First-principles data

## Cu2PbO2 (copper lead oxide) (space group C2/c), -2.25% biaxial (001) strain at constant perpendicular cell length
PBE results
calculated direct band gap: 0.697 eV
experimental value: unstrained Cu2PbO2 (C2/c): band gap = 1.7 eV (powder, optical measurement)